Simulation summary

Compound & Space group & System & Theory & Remark & Result & experiment \\
\hline
HfZrSnTe₆ & P3m1, trigonal & - & PBE+D3(BJ) & - & density of states within about 0.2 eV of the Fermi level 0.348 states/eV per atom & - \\
Ba$_2$FeI$_6$ (barium iron iodide) & Fm$\bar{3}$m & - & LDA & - & volume 32.4 Å³/atom & - \\
Fe1 Ge2 O8 Zn3 & P2$_1$/c & - & PBE+U & - & energy of formation -1.87 eV/atom & - \\
BiAlPAs & P3m1 & - & TPSS & - & energy of formation -0.11 eV/atom & - \\
corundum-type gallium oxide & - & - & PBEsol & - & energy of formation -1.96 eV/atom & Ga2O3 (β, monoclinic, C2/m): formation enthalpy -1089.1 kJ/mol, or -2.2576 eV/atom \\
Sn2SeTe & R-3m & - & PBE & - & volume 30.3 Å³/atom & - \\
Li$_8$MnO$_6$ (lithium manganese oxide) & R$\bar{3}$ & - & PBE+U & - & net moment 0.20 μB/atom & - \\
FeBi$_2$Se$_4$ (iron bismuth selenide) & - & two-dimensional crystal, +1.5% equibiaxial in-plane strain & LDA & - & mean distance to the nearest neighbour 2.725 Å; height between the outermost atoms 9.731 Å; shortest distance from Fe to its first shell of neighbours 2.624 Å; longest distance from Fe to its first shell of neighbours 2.624 Å & - \\
intermetallic Pt$_2$CuAl$_5$ & Pm & +3% (010) biaxial strain & r2SCAN & - & lattice constant a 4.626 Å; lattice constant b 2.865 Å; lattice constant c 9.090 Å; density 8.318 g/cm³; mean distance to the nearest neighbour 2.608 Å; shortest distance from Cu to its first shell of neighbours 2.607 Å & - \\
NbTi3O8 & Pmm2 & -1.2% biaxial strain in the (010) plane & PBE & doubtful & density of states within about 0.4 eV of the Fermi level 0.334 states/eV per atom & - \\
Br1 Cl1 K2 & R$\bar{3}$m & +1% (0001) biaxial strain & LDA & - & volume 30.2 Å³/atom & - \\
L21 CrMn2Al & Fm-3m & - & PBEsol & doubtful & density 6.932 g/cm³; mean distance to the nearest neighbour 2.449 Å; lattice constant a 5.656 Å; mean distance from the Mn site to its 8 nearest neighbours 2.449 Å & - \\
intermetallic PtNi$_2$ & I4/mmm & - & LAK & - & calculated band gap 0.00 eV & - \\
HfS2 & - & sheet & PBEsol & without LO-TO splitting & top optical phonon 324 cm-1 & - \\
cubic barium titanate & Pm$\bar{3}$m & optimized from Pm-3m input geometry & PBEsol & - & energy relative to the P4mm structure 3.56 meV/atom & - \\
Mo2 Se3 Te1 & Imm2 & -1.5% (010) biaxial strain & r2SCAN+D3(BJ) & - & longest distance from Se to its first shell of neighbours 2.529 Å; strain normal to the (010) plane 0.773 % & - \\
ZrWGe$_4$ (zirconium tungsten germanide) & P2 & +0.5% (001) biaxial strain & PBE & - & longest distance from W to its first shell of neighbours 2.944 Å; strain normal to the (001) plane -0.251 % & - \\
γ-tellurium dioxide & - & +2% (100) biaxial strain & SevenNet-l3i5 (machine-learned potential) & - & volume 17.4 Å³/atom & unstrained TeO2 (P212121): volume 15.23 Å³/atom (diffraction) \\
wurtzite InP & P63mc & +1% biaxial strain in the (0001) plane & GFN1-xTB (tight binding) & - & lowest optical phonon at the zone centre (negative if imaginary) 47.01 cm⁻¹ & - \\
WRu & P4/mmm & - & PBE & - & density of states within about 0.4 eV of the Fermi level 0.934 states/eV per atom; energy relative to the R-3m order -86.99 meV/atom & - \\
gold (Au) & I4/mmm & - & EAM (force field) & - & bulk modulus 156 GPa & Au (fcc, Fm-3m): bulk modulus 166 GPa \\
WMo3S8 & Pmm2 & at 4.5 GPa & HSE06@PBE & - & calculated smallest direct gap 1.776 eV & - \\
Cu6ZnGe & P-6m2 & +1.6% biaxial strain in the (0001) plane, other dimensions held & LDA & - & density of states within about 0.2 eV of the Fermi level 0.311 states/eV per atom & - \\
Sr2RuO2S2 & I4/mmm & +1.5% biaxial strain in the (110) plane, other dimensions held & PBEsol & - & net moment 0.27 μB/atom & - \\